First-principles data

Formula & Space group & System & Method & Remark & Result & experiment \\
\hline
Sr2FeBiO6 & P4/mmm & - & SevenNet-l3i5 (machine-learned potential) & without LO-TO splitting & highest-frequency Γ mode without LO–TO splitting 688 cm⁻¹ & - \\
GaCuBaP₂ & I-4m2 & - & TPSS & doubtful & mean density of states in a window of roughly ±0.2 eV centred on EF 0.098 states/eV per atom & - \\
ordered MoSe₀.₂₅Te₁.₇₅ & P3m1 & - & HSE06@PBE & - & computed energy band gap 0.89 eV & - \\
HfZrSn2S8 & P3m1 & -0.8% biaxial strain in the (0001) plane & HSE06@PBE & - & computed minimum vertical band gap 2.515 eV & - \\
Ga5P3As2 & R3m & - & DFT-PBEsol & - & electron band mass 0.12 mₑ & - \\
GaInScN₃ & P3m1 & +2.25% strain applied along the [1-100] axis & PET-MAD-S 1.6 (machine-learned potential) & - & elastic strain energy 3.667 meV atom⁻¹; uniaxial stress (tension positive) 3.884 GPa & - \\
ordered Na₀.₅Li₀.₅Ta₀.₅Nb₀.₅O₃ & R3 & - & revPBE & - & volume 12.2 Å³/atom & - \\
anatase TiO₂ & I4₁/amd & - & WC & - & volume 11.4 Å³/atom & volume 12.01 Å³/atom (diffraction) \\
ordered Ba₀.₅Sr₀.₅ZrO₃ & Amm2 & - & DFT (r2SCAN) & - & formation energy per atom -3.62 eV atom⁻¹ & - \\
Al2PAs & R3m & -1.5% uniaxial strain along [11-20] & SevenNet-l3i5+D3(BJ) (machine-learned potential) & - & elastic strain energy 1.529 meV atom⁻¹; uniaxial stress (tension positive) -1.528 GPa & - \\
Co₂CS & Pmn2₁ & - & DFT-PBE & - & lattice parameter a 2.764 angstrom; b-axis lattice constant 6.175 angstrom; lattice parameter c 5.213 angstrom; calculated density 6.045 g/cm3; mean distance to the closest neighbouring atom 1.969 angstrom; shortest C nearest-neighbour distance 1.834 angstrom & - \\
Cs2AlGaS4 & C2 & +2.4% biaxial strain in the (001) plane & DFT (r2SCAN) & - & electron band mass 0.39 mₑ & - \\
Ga₄In₂Se₃S₃ & - & ultrathin sheet & DFT-PBE & - & hole effective mass (harmonic mean over directions) 2.627 mₑ & - \\
HfTi2TaSi4 & Pmmm & - & DFT-PBE & - & volume 15.7 Å³/atom & - \\
PbSi7C8 & P3m1 & - & MACE-MPA-0 (machine-learned potential) & - & volume 11.5 Å³/atom & - \\
MgGeNP & P3m1 & - & HSE06@PBE & - & computed minimum vertical band gap 2.759 eV & - \\